## AsCu3 in Pm-3m
LDA+SOC results
ΔEf: 0.04 eV/atom
experiment: AsCu3 (phase not stated): formation enthalpy = -11.715 kJ/mol (298.15 K)

## orthorhombic palladium disulfide in Pbca
DFT-LDA results
ΔEf: -0.43 eV/atom
experiment: formation enthalpy = -81 kJ/mol (298 K, thermochemical tables)